Calculated properties

Q: What does PET-OMat-S (machine-learned potential) give for TiWRu3Ni3 (space group Pmm2)?
A: The average volume per atom is 13 Å³/atom.

Q: What does LDA give for tetragonal Pd5CaSe (space group P4/mmm)?
A: The average volume per atom is 16 Å³/atom.

Q: What does PBE give for rhombohedral AuCoSn2 (space group R3)?
A: The average volume per atom is 20 Å³/atom.

Q: What does AM05 give for Pb3ZnSeTe3 (space group R3m)?
A: The average volume per atom is 39 Å³/atom.

Q: What does PBE give for CaZnZr2O6 (space group P4/mmm)?
A: The average volume per atom is 14 Å³/atom.

Q: What does r2SCAN+D3(BJ) give for monoclinic HfPtSe4 (space group C2/m) ((100) biaxial strain, ε = -0.5%)?
A: The average volume per atom is 24 Å³/atom.

Task: estimate the vdW-DF-C09 result for tetragonal Cd2SO (space group P4/mmm).
Answer: average volume per atom 17 Å³/atom

Q: What does rigid-ion Morse (force field) give for MgZn5O6 (space group P3m1) (+2% biaxial strain in the (0001) plane)?
A: The average volume per atom is 12 Å³/atom.

Q: What does SevenNet-0 (machine-learned potential) give for trigonal ZnSiSb2 (space group P3m1) (uniaxially strained by +2.4% along [0001])?
A: The average volume per atom is 29 Å³/atom.

Q: What does r2SCAN give for rhombohedral InGa2AlSb4 (space group R3m) (uniaxially strained by -1.5% along [0001])?
A: The average volume per atom is 30 Å³/atom.

Q: What does PET-MAD-S 1.6 (machine-learned potential) give for monoclinic PbSi3C4 (space group Cm)?
A: The average volume per atom is 12 Å³/atom.

Task: estimate the r2SCAN result for Ag2LiScCl6 (space group Fm-3m) (at 6 GPa).
Answer: average volume per atom 20 Å³/atom

Q: What does PBE give for trigonal GaAlAs2 (space group P3m1) (at 2 GPa)?
A: The average volume per atom is 23 Å³/atom.

Q: What does PET-OMAD-S (machine-learned potential) give for orthorhombic Au2SiP2 (space group Cmcm) (at 3 GPa)?
A: The average volume per atom is 18 Å³/atom.

Experimentally, PAsO4 (Pnma) has a volume of 12.71 Å³/atom (diffraction).
Task: estimate the r2SCAN+D3(BJ)-ATM result for orthorhombic PAsO4 (space group Cmcm).
Answer: average volume per atom 12 Å³/atom

Q: What does PBEsol give for orthorhombic Cs3LiGe4 (space group Pnma)?
A: The average volume per atom is 34 Å³/atom.

Task: estimate the PBE result for monoclinic Ge2Bi2Te5 (space group Cm).
Answer: average volume per atom 34 Å³/atom

Task: estimate the MACE-MPA-0 (machine-learned potential) result for BaYAu2O5 (space group P4/mmm).
Answer: average volume per atom 15 Å³/atom

Q: What does MACE-MPA-0 (machine-learned potential) give for cubic La2MnNiO6 (space group Fm-3m)?
A: The average volume per atom is 12 Å³/atom.

Task: estimate the SCAN result for trigonal SiGe (space group P3m1).
Answer: average volume per atom 21 Å³/atom

Q: What does PBE give for Pb2ZrTiO6 (space group P4/mmm)?
A: The average volume per atom is 14 Å³/atom.

Measurements on ScH2 (Fm-3m) find a volume of 9.12 Å³/atom (diffraction).
Task: estimate the SevenNet-l3i5 (machine-learned potential) result for fcc ScH2.
Answer: average volume per atom 9 Å³/atom

Task: estimate the r2SCAN+D3(BJ)-ATM result for rhombohedral YInAlGaO6 (space group R3) ((0001) biaxial strain, ε = -0.5%).
Answer: average volume per atom 11 Å³/atom

Q: What does PBE give for orthorhombic TaNbAsSb (space group Imm2) (at 7.5 GPa)?
A: The average volume per atom is 19 Å³/atom.

Q: What does MACE-MPA-0+D3(BJ) (machine-learned potential) give for hexagonal TiSiO4 (space group P63mc) ((0001) biaxial strain, ε = +0.5%)?
A: The average volume per atom is 21 Å³/atom.

Q: What does PBEsol give for tetragonal InLiSe (space group P4/mmm)?
A: The average volume per atom is 24 Å³/atom.

Task: estimate the optB88-vdW result for trigonal TaNbS2Te2 (space group P3m1).
Answer: average volume per atom 24 Å³/atom

Experimentally, unstrained CdTe (F-43m) has a volume of 34.01 Å³/atom (diffraction).
Q: What does WC give for zinc-blende CdTe (space group F-43m) (uniaxially strained by -1% along [111])?
A: The average volume per atom is 34 Å³/atom.

Q: What does PET-OMat-S (machine-learned potential) give for Nb3Mo3Al2 (space group R32)?
A: The average volume per atom is 17 Å³/atom.

Task: estimate the PBEsol result for PbMnPAs (space group P3m1).
Answer: average volume per atom 20 Å³/atom

Experimentally, unstrained PbTiO3 (P4mm) has a volume of 12.67 Å³/atom (158 K, diffraction).
Task: estimate the PBEsol result for macedonite (PbTiO3) ((001) biaxial strain, ε = +0.8%).
Answer: average volume per atom 13 Å³/atom

Q: What does PBE give for cubic Tm3Ni6Si2 (space group Im-3m)?
A: The average volume per atom is 15 Å³/atom.